Formula, Symmetry, System, Method, Remark, Result, experimental value
Cu2HgSiO4, Pmn21, (100) surface, r²SCAN, -, work function 5.6 eV, -
Cu2O7Si3, P21/m, -, r2SCAN+U+rVV10, -, average surface energy of the equilibrium crystal shape 0.55 J m-2; largest {hkl} Wulff area fraction 74 %; flatness of the equilibrium crystal shape 5.84; elongation of the crystal's equilibrium form 1.02; degree of sphericity of the equilibrium crystal habit 0.58; 5 nm particle formation energy -2.286 eV per atom, -
CuMg12Ni4O18Sc, P4/nmm, -, r2SCAN+U, -, density 4.50 g cm⁻³; energy relative to competing phases 60 meV atom⁻¹, -
BeS2Zn, Pmc21, -, HSE06, -, formation energy from the elements -1.1 eV per atom, -
As5Mg2Sn2Tl, P-4, -, HSE06, -, calculated lowest direct bandgap 0.67 eV, -
FeSi-type ruthenium monosilicide, -, H at an interstitial site (H_i), r²SCAN, -, interstitial hydrogen binding energy -0.90 eV; partial atomic volume of a single added H atom 3.0 Å³; change in total magnetization of the cell upon insertion of one H atom 1 μ_B, -
S2Sr3Te(001) surface, Immm, -, r2SCAN+rVV10, -, ionization potential 4.2 eV, -
Au14Ca2In5, R3, -, r²SCAN, -, formation energy from the elements -0.3 eV per atom, -
ordered Mg0.25Hg0.25Cd0.5S, I-42m, -, HSEsol, -, calculated bandgap 2.1 eV, -
Zr5CTe3, Cmmm, -, PBEsol, -, formation energy from the elements -0.7 eV per atom, -
HgTe7, P3121, -, r2SCAN+rVV10, -, average surface energy of the equilibrium crystal shape 0.28 J m-2; largest {hkl} Wulff area fraction 52 %; flatness of the equilibrium crystal shape 1; elongation of the crystal's equilibrium form 1.59; degree of sphericity of the equilibrium crystal habit 0.85; 5 nm particle formation energy 0.048 eV per atom, -
orthorhombic ZnSiN2, Pna21, -, HSE06, -, calculated lowest direct bandgap 5.16 eV; density 4.90 g cm⁻³, -
BCoTa(210) surface, Pnma, -, r²SCAN, -, γ_surf 3.1 J m-2, -
SbScSe6Si2, R3, -, "the study of doping limits (r2SCAN+rVV10, against HSE06's band edges)", -, p-type doping limit above the VBM 0.10 eV; n-type doping limit below the conduction band minimum 0.88 eV; minimum of the electron and hole doping limits 0.10 eV, -
SbAsS3, Pnma, (001) surface, r2SCAN+rVV10, -, γ_surf 0.2 J m-2, -
InNdPt4, F-43m, -, r²SCAN, -, volume 19 Å³ per atom, -
As15Ba7CsGeNi9Ru3Zn4, Pmm2, -, r²SCAN, -, bulk modulus B 60 GPa, -
AlGaO3, Pna21, -, r²SCAN, -, density 5.46 g cm⁻³; energy relative to competing phases 87 meV atom⁻¹; cohesive energy 5.60 eV per atom, -
Mg2As2O7, P21/c, -, "an optimally tuned hybrid (PBE-based, with a spin-orbit correction)", -, min. direct gap minus E_g (optimally tuned hybrid DFT) 0.00 eV, -
monoclinic double perovskite NbO6ScSr2, -, -, HSE06, -, formation energy from the elements -3.2 eV per atom, -
lanthanum metaborate(100) surface, C2/c, -, r²SCAN, -, γ_surf 0.5 J m-2, -
Nb3S4, Pnnm, -, r2SCAN+rVV10, -, shear modulus of elasticity 82 GPa; Young's modulus (Y) 201 GPa, -
r-BN, R3m, -, HSE06, -, calculated lowest direct bandgap 6.10 eV, "BN (hexagonal (layered), P63/mmc): smallest direct gap 6.42 eV (film, 300 K, photocurrent excitation spectroscopy)"
ordered Mg0.25Zn0.75O, Cm, -, r²SCAN, -, calculated bandgap 1.8 eV, "Mg0.25Zn0.75O (alloy, wurtzite, P63mc): band gap 3.8 eV (film, 300 K, optical absorption)"
Mg2Mo3N8Ta2, Cmcm, -, r²SCAN, -, density 8.70 g cm⁻³; energy relative to competing phases -15 meV atom⁻¹; cohesive energy 6.06 eV per atom, -
AsLa5Se4, I4/mmm, -, r2SCAN+rVV10, -, density 6.36 g cm⁻³; energy relative to competing phases 6 meV atom⁻¹; cohesive energy 5.71 eV per atom; electronic density of states at the Fermi level N(E_F) 0.53 per eV per atom, -
Al12V, P63/m, -, r²SCAN, -, maximum on-site magnetic moment 1.90 μ_B; μ_0M 0.13 T; spin polarization ratio at the Fermi energy (absolute value) 9 %; energy advantage of parallel spin alignment over the best alternative arrangement 67 meV per magnetic atom, -
Al3LaTe6, P4/ncc, -, r2SCAN+rVV10, -, shear modulus of elasticity 19 GPa; Young's modulus (Y) 46 GPa, -
Ag2BiTh5, I4/mcm, "neutral Bi vacancy defect (v_Bi), Bi-rich growth conditions", r²SCAN, -, ΔE_f 2.9 eV, -
NaSr9V6O25, P3, -, r2SCAN+U, the magnetic order is undecided, maximum on-site magnetic moment 0.89 μ_B; μ_0M 0.02 T; energy advantage of parallel spin alignment over the best alternative arrangement 0.0 meV per magnetic atom, -
Y2I2Cl, C2/m, -, "the study of doping limits (r2SCAN+rVV10, against HSE06's band edges)", -, n-type doping limit below the conduction band minimum -0.79 eV, -
Zr3Si, P42/n, (130) surface, r²SCAN, -, γ_surf 2.0 J m-2, -